First-principles data

Q: What does DFT-r2SCAN give for ZrTa₂W₃ (space group P2/m)?
A: The room-temperature resistivity is 18.1 μΩ·cm.

Task: estimate the DFT-PBEsol result for Ru₅GeSi₄ (space group P4/mmm).
Answer: room-temperature resistivity 5.0 μΩ·cm

Q: What does DFT-PBEsol give for LiIr (space group P-6m2)?
A: The room-temperature resistivity is 9.1 μΩ·cm.

Q: What does DFT-r2SCAN give for Ta₂Pd (space group Fmmm)?
A: The room-temperature resistivity is 19.7 μΩ·cm.

Q: What does DFT-PBEsol give for PtPd₆Ag (space group Fm3̄m)?
A: The room-temperature resistivity is 9.7 μΩ·cm.

Q: What does DFT-r2SCAN give for TaPd6Sb (space group P4/mmm)?
A: The room-temperature resistivity is 35.2 μΩ·cm.

Task: estimate the DFT-r2SCAN result for Ag₂Ni₃As (space group R3̄m).
Answer: room-temperature resistivity 23.5 μΩ·cm

Task: estimate the DFT-r2SCAN result for Ti₂MoPd (space group Fm3̄m).
Answer: room-temperature resistivity 11.7 μΩ·cm

Task: estimate the DFT-PBEsol result for Ca2Zn3Al (space group Cm).
Answer: room-temperature resistivity 21.4 μΩ·cm

Task: estimate the DFT-PBEsol result for La₃MgN (space group P4/mmm).
Answer: room-temperature resistivity 39.3 μΩ·cm

Task: estimate the DFT-r2SCAN result for Zr₆GaSi (space group Pm3̄) (at the lattice parameters of Nb₆GaSi).
Answer: room-temperature resistivity 63.0 μΩ·cm

Task: estimate the DFT-r2SCAN result for TiVW₂ (space group F4̄3m).
Answer: room-temperature resistivity 13.1 μΩ·cm

Task: estimate the DFT-PBEsol result for Zr₂Ir (space group I4/mmm).
Answer: room-temperature resistivity 32.7 μΩ·cm

Task: estimate the DFT-r2SCAN result for V₂CGe (space group P6₃/mmc).
Answer: room-temperature resistivity 29.3 μΩ·cm
In the lab, V2CGe (P63/mmc) shows a resistivity of 21 μΩ cm (295 K).

Q: What does DFT-PBEsol give for Sc2TeSe (space group P-6m2)?
A: The room-temperature resistivity is 45.7 μΩ·cm.

Q: What does DFT-PBEsol give for Sr2Au2GeSi (space group P4mm)?
A: The room-temperature resistivity is 81.1 μΩ·cm.